r²SCAN gives Rh2Ir2ZrY3 (P4mm) (superlattice with a 2 + 2 repeat) a density of electronic states g(E) within roughly 0.4 eV on either side of the Fermi level of 0.489 states/eV per atom.
MACE-MPA-0 (machine-learned potential) predicts that Mo2B3 (Cmcm) has a V/N of 9.4 Å3/atom.
r²SCAN predicts that Ir2Ti2Gd (I4/mmm) has a calculated bandgap of 0.00 eV.
PET-MAD-S 1.6+D3(BJ) (machine-learned potential) predicts that CuKC2 (P4/mmm) has a B_0 of 36 GPa.
PBEsol gives ordered Zn0.5Cd0.5S (P4/nmm) (superlattice with a 2 + 2 repeat) a V/N of 17.9 Å3/atom.
HSE06 predicts that MgSiAsP (P-4) (superlattice with a 2 + 2 repeat) has a V/N of 22.0 Å3/atom.
BEEF-vdW gives TiZrCo4Si4 (Pmmn) (superlattice with a 2 + 2 repeat) a density of electronic states g(E) within roughly 0.4 eV on either side of the Fermi level of 0.630 states/eV per atom.
SevenNet-0 (machine-learned potential) gives Ti4SnSb (P-6m2) (1 + 1 superlattice) a B_0 of 113 GPa.
PET-MAD-S 1.6 (machine-learned potential) gives SnPt4Sr2GeSi2 (P-4m2) (superlattice with a 1 + 1 repeat) a heat of formation of -0.91 eV/atom.
PBEsol+D3(BJ) predicts that PbAlAg2La (I4mm) (superlattice with a 1 + 1 repeat) (remark: doubtful: it includes the strain energy of another functional's geometry) has a heat of formation of -0.29 eV/atom.
SOGGA11 predicts that Co2Pt4WMo (C2/m) (superlattice with a 2 + 2 repeat) has a calculated bandgap of 0.00 eV.
r²SCAN gives TiRh2Si (I4/mmm) a heat of formation of -0.95 eV/atom.
r²SCAN predicts that WPtRhCo (Pma2) (2 + 2 superlattice) has a V/N of 13.8 Å3/atom.
MACE-MPA-0 (machine-learned potential) gives Ru2BC (P-6m2) (superlattice with a 2 + 2 repeat) a heat of formation of 0.12 eV/atom.
SevenNet-0 (machine-learned potential) gives Nb2NaKO6 (Pmma) (superlattice with a 2 + 2 repeat) a V/N of 13.1 Å3/atom.
MACE-MPA-0 (machine-learned potential) gives Ir2CoSi2 (P-3m1) a V/N of 13.6 Å3/atom.
HSEsol predicts that MoP (P63/mmc) has a density of electronic states g(E) within roughly 0.4 eV on either side of the Fermi level of 0.313 states/eV per atom.
PET-OMat-S+D3(BJ) (machine-learned potential) gives Ga4TeSeS2 (P3m1) (1 + 1 superlattice) a V/N of 24.3 Å3/atom.
LDA predicts that PbCaLi4P2H2 (C2/m) (superlattice with a 2 + 2 repeat) (remark: doubtful: it includes the strain energy of another functional's geometry) has a heat of formation of -0.59 eV/atom.
Measurements on Ni3V (I4/mmm) find a volume of 11.31 Å³/atom (diffraction). PBEsol gives Ni3V (Pmmn) a V/N of 10.8 Å3/atom.
LDA (VWN) predicts that B2 AlPd (Pm-3m) has a density of electronic states g(E) within roughly 0.4 eV on either side of the Fermi level of 0.321 states/eV per atom.
r²SCAN gives ordered Ag2In0.5Ga0.5 (Amm2) (superlattice with a 1 + 1 repeat) a mean interatomic distance between gallium and its 12 nearest neighbouring atoms of 2.939 angstrom.
PBEsol gives Bi2Eu2Sr (P-3m1) a heat of formation of -0.86 eV/atom.
PET-OMat-S (machine-learned potential) gives AlNb (P4/mmm) a heat of formation of -0.29 eV/atom.